Formula, Symmetry, System, Method, Computed bandgap [eV], measured
SiTeO₅, P2₁, -, r2SCAN+rVV10, 2.10, -
anatase-type ZrO2, I41/amd, -, HSE06, 5.55, ZrO2 (phase not stated): band gap = 5.6 eV
AgFe₂SnC₂O₄F₁₂, C2/m, -, HSE06, 3.15, -
CaMgBe4P4, P2/m, -, HSE06, 1.46, -
orthorhombic perovskite scandium aluminate, -, -, HSE06, 6.57, -
hexagonal lithium zinc antimonide, P6₃mc, -, G0W0 with spin-orbit coupling, 0.94, -
Mg₁₄AlCr₃O₆(CO₃)₁₄, R3, -, HSE06, 3.81, -
BaOsO₃, P6₃/mmc, -, PBEsol, 0.00, "BaOsO3 (Pm-3m): band gap = 0 eV (a metal, no gap)"
CrTc₂O₂F₇, C2, -, r2SCAN+U, 1.29, -
PtSi₂, Fm3̄m, spin-restricted, r²SCAN, 0.00, -
K₂NiP, Cmcm, -, r²SCAN, 0.00, -
ZnNiFeGaO₅, P3m1, -, HSE06, 2.40, -
Sr₂Co₂ScN₃, P2/m, -, r²SCAN, 0.05, -
NaGd₄H₃Br₈, Pm, -, r²SCAN, 0.30, -
Ti₄O₃N₂, P3, -, r²SCAN, 0.00, -
RhC₃O₆, R3̄, spin-restricted, r2SCAN+rVV10, 2.48, -
BaHgSnTe₄, Ama2, -, G0W0 with spin-orbit coupling, 1.22, -
Ir2AsO5, Pnma, -, r²SCAN, 0.00, -
K3CoFe3O8, P1, -, HSE06, 2.64, -
NiTeSe₅, P1, -, r2SCAN+rVV10, 0.34, -
Li₄AsN₃, Ibca, -, HSE06, 4.49, -
Rb₂SnIrO₆, Fm3̄m, -, HSE06, 1.50, -
CuSiO, P222₁, -, r²SCAN, 0.00, -
NbCoC, P4/nmm, -, r²SCAN, 0.00, -